Calculated properties

CaTiN2 [P4/nmm] by HSE06 => computed smallest direct gap 1.94 eV, computed electronic band gap E_g with SOC included 1.92 eV
Cu4 O5 Pt1 [P2/m, no. 10] by HSE06 => computed smallest direct gap 2.12 eV, computed electronic band gap E_g with SOC included 2.00 eV
Cs3 F6 Ho1 [C2/m, no. 12] by r²SCAN (remark: 4f levels left out) => computed smallest direct gap 7.05 eV
B5 Ba2 Cl1 O9 [Pnn2, no. 34] by HSE06 => computed smallest direct gap 6.99 eV, computed electronic band gap E_g with SOC included 6.97 eV; vs measured: optical gap 6.56 eV (powder, 300 K, UV-vis-NIR diffuse reflectance)
Co1 S3 Tl1 U1 [Cmcm, no. 63] by HSE06 => computed smallest direct gap 1.95 eV
K3NbO(PO4)2 [P21/c] by r²SCAN => computed smallest direct gap 3.50 eV
La1 Pm1 Rb2 Se4 [P2/m, no. 10] by HSE06 (remark: 4f levels left out) => computed smallest direct gap 2.82 eV
Na2 S4 Sb1 Tm1 [P2/m, no. 10] by HSE06 (remark: 4f levels left out) => computed smallest direct gap 2.28 eV, computed electronic band gap E_g with SOC included 2.07 eV, computed min. direct gap (incl. SOC) 2.23 eV
H6 Na2 O6 Sn1 [R-3, no. 148] by HSE06 => computed smallest direct gap 5.62 eV, computed electronic band gap E_g with SOC included 5.45 eV, computed min. direct gap (incl. SOC) 5.60 eV
Na5PaTe5 [C2/m] by r2SCAN+rVV10 => computed smallest direct gap 1.19 eV, computed electronic band gap E_g with SOC included 0.93 eV
Ag1 Cr1 F7 [Pnma, no. 62] by HSE06 => computed smallest direct gap 2.39 eV
Br1 N3 Pr6 S4 [Pnma, no. 62] by HSE06 (remark: 4f levels left out) => computed smallest direct gap 2.38 eV
Ca1 F4 Mg1 [P4/nbm, no. 125] by HSE06 => computed smallest direct gap 9.33 eV, computed electronic band gap E_g with SOC included 9.32 eV
P5 Sc1 [P2_1/m, no. 11] by HSE06 => computed smallest direct gap 1.19 eV, computed electronic band gap E_g with SOC included 0.78 eV
Cu1 F1 O2 [Pmn2_1, no. 31] by HSE06 => computed smallest direct gap 1.24 eV
Bi3 N1 Sr5 [I4/mcm, no. 140] by HSE06 => computed smallest direct gap 1.08 eV, computed electronic band gap E_g with SOC included 0.84 eV, computed min. direct gap (incl. SOC) 0.89 eV